First-principles data

PBEsol predicts that Ga2SbSe [R-3m] (remark: without LO-TO splitting) has a highest phonon wavenumber at q = 0 (without LO–TO splitting) of 156 1/cm.
PET-OMAD-S (machine-learned potential) predicts that chalcopyrite AgInSe₂ (-3% uniaxial strain along [110]) (remark: without LO-TO splitting) has a highest phonon wavenumber at q = 0 (without LO–TO splitting) of 204 1/cm. Experimentally, unstrained AgInSe2 (I-42d) has a highest zone-centre phonon of 219 cm⁻¹ (single crystal, polarised far-infrared reflectivity at room temperature).
PBEsol gives Cu1 Ga2 Li1 Se4 [I-42m, tetragonal] (+0.5% uniaxial strain along [100]) (remark: without LO-TO splitting) a highest phonon wavenumber at q = 0 (without LO–TO splitting) of 387 1/cm.
PBEsol gives Cu4 Lu4 O4 S1 Se3 [P4mm, tetragonal] (remark: without LO-TO splitting) a highest phonon wavenumber at q = 0 (without LO–TO splitting) of 614 1/cm.
PBEsol predicts that Cu1 Ir1 Sr2 [R3m, rhombohedral] (remark: without LO-TO splitting) has a highest phonon wavenumber at q = 0 (without LO–TO splitting) of 230 1/cm.
HSE06 gives Na2SnTeO6 [R-3] (remark: without LO-TO splitting) a highest phonon wavenumber at q = 0 (without LO–TO splitting) of 847 1/cm.
SevenNet-l3i5 (machine-learned potential) predicts that Ag2 Cd1 Pb1 Te4 [I-42m, tetragonal] (remark: without LO-TO splitting) has a highest phonon wavenumber at q = 0 (without LO–TO splitting) of 138 1/cm.
PBEsol gives TiIr2Al [Fm-3m] (remark: without LO-TO splitting) a highest phonon wavenumber at q = 0 (without LO–TO splitting) of 313 1/cm.
PET-OMAD-S+D3(BJ) (machine-learned potential) predicts that ordered In₀.₂Ga₀.₈P₀.₆Sb₀.₄ [R3m, rhombohedral] (+1.5% biaxial strain in the (0001) plane) (remark: without LO-TO splitting) has a highest phonon wavenumber at q = 0 (without LO–TO splitting) of 359 1/cm.
PBEsol predicts that ordered Cs₀.₅KRb₀.₅AuP [Pm, monoclinic] (+2% biaxial strain in the (001) plane, other dimensions held) (remark: without LO-TO splitting) has a highest phonon wavenumber at q = 0 (without LO–TO splitting) of 304 1/cm.
PBEsol gives α-Ga2O3 [R-3c] (+4.5% uniaxial strain along [1-100], other dimensions held) (remark: without LO-TO splitting) a highest phonon wavenumber at q = 0 (without LO–TO splitting) of 637 1/cm. In experiments on Ga2O3 (corundum, R-3c), the highest zone-centre phonon is 686.7 cm⁻¹ (film, Raman scattering).
SevenNet-0 (machine-learned potential) gives Ru3 Sb1 [P6₃/mmc, hexagonal] (remark: without LO-TO splitting) a highest phonon wavenumber at q = 0 (without LO–TO splitting) of 184 1/cm.
PBEsol gives Co1 Ir1 Mo1 W1 [Pmmm, orthorhombic] (+1.2% biaxial strain in the (001) plane) (remark: without LO-TO splitting) a highest phonon wavenumber at q = 0 (without LO–TO splitting) of 219 1/cm.
PET-OMat-S (machine-learned potential) gives Li1 Mg1 Y2 [P4mm, tetragonal] (remark: without LO-TO splitting) a highest phonon wavenumber at q = 0 (without LO–TO splitting) of 294 1/cm.
HSE06+D3(BJ) gives S2 Ti1 [R3m, rhombohedral] (remark: without LO-TO splitting) a highest phonon wavenumber at q = 0 (without LO–TO splitting) of 418 1/cm.
PET-OMat-S (machine-learned potential) predicts that Al1 Ge2 In1 La1 [P3m1, trigonal] (remark: without LO-TO splitting) has a highest phonon wavenumber at q = 0 (without LO–TO splitting) of 225 1/cm.
GFN1-xTB (tight binding) predicts that SnGe8C3 [Pmm2] (remark: without LO-TO splitting) has a highest phonon wavenumber at q = 0 (without LO–TO splitting) of 581 1/cm.
SevenNet-l3i5 (machine-learned potential) predicts that Pb2Sn3HgS6 [Cm] (remark: without LO-TO splitting) has a highest phonon wavenumber at q = 0 (without LO–TO splitting) of 251 1/cm.
r2SCAN gives Al1 Ni7 [I4/mmm, tetragonal] (-1.5% biaxial strain in the (100) plane) (remark: without LO-TO splitting) a highest phonon wavenumber at q = 0 (without LO–TO splitting) of 352 1/cm.
rev-vdW-DF2 gives Ru [R-3m, rhombohedral] (remark: without LO-TO splitting) a highest phonon wavenumber at q = 0 (without LO–TO splitting) of 264 1/cm.
r2SCAN predicts that wurtz-stannite Cu₂CdSiSe₄ (-1% uniaxial strain along [100]) (remark: without LO-TO splitting) has a highest phonon wavenumber at q = 0 (without LO–TO splitting) of 414 1/cm.
PBEsol gives WMoPt4 [P4/mmm] (+0.8% uniaxial strain along [001]) (remark: without LO-TO splitting) a highest phonon wavenumber at q = 0 (without LO–TO splitting) of 234 1/cm.
MACE-MPA-0 (machine-learned potential) predicts that Cu1 Ga1 Nb4 [I422, tetragonal] (remark: without LO-TO splitting) has a highest phonon wavenumber at q = 0 (without LO–TO splitting) of 226 1/cm.
HSE06 gives BaAu2SiTe3Se [P1] (-1.6% uniaxial strain along [100]) (remark: without LO-TO splitting) a highest phonon wavenumber at q = 0 (without LO–TO splitting) of 400 1/cm.
PBEsol gives ordered In₀.₅Al₀.₅As₀.₅Sb₀.₅ [Pmm2, orthorhombic] (+1.2% uniaxial strain along [010]) (remark: without LO-TO splitting) a highest phonon wavenumber at q = 0 (without LO–TO splitting) of 328 1/cm.
PBEsol predicts that Rh5 Zn1 [P4/mmm, tetragonal] (+2.4% biaxial strain in the (001) plane, other dimensions held) (remark: without LO-TO splitting) has a highest phonon wavenumber at q = 0 (without LO–TO splitting) of 219 1/cm.
PET-OMat-S (machine-learned potential) predicts that Na1 S1 Se1 Y1 [R3m, rhombohedral] (remark: without LO-TO splitting) has a highest phonon wavenumber at q = 0 (without LO–TO splitting) of 253 1/cm.
r2SCAN gives Cu1 In1 Mg1 Pt1 [F-43m, cubic] (remark: without LO-TO splitting) a highest phonon wavenumber at q = 0 (without LO–TO splitting) of 255 1/cm.
HSE06 predicts that CuPS [Pmn21] (remark: without LO-TO splitting) has a highest phonon wavenumber at q = 0 (without LO–TO splitting) of 537 1/cm.
PET-OMat-S (machine-learned potential) gives RbScTe2 [R-3m] (remark: without LO-TO splitting) a highest phonon wavenumber at q = 0 (without LO–TO splitting) of 224 1/cm.
PBEsol gives BaSnSSe [Pmm2] (remark: without LO-TO splitting) a highest phonon wavenumber at q = 0 (without LO–TO splitting) of 217 1/cm.
r2SCAN gives Zn2Ge2P3Sb [C2] (-2.4% uniaxial strain along [010]) (remark: without LO-TO splitting) a highest phonon wavenumber at q = 0 (without LO–TO splitting) of 373 1/cm.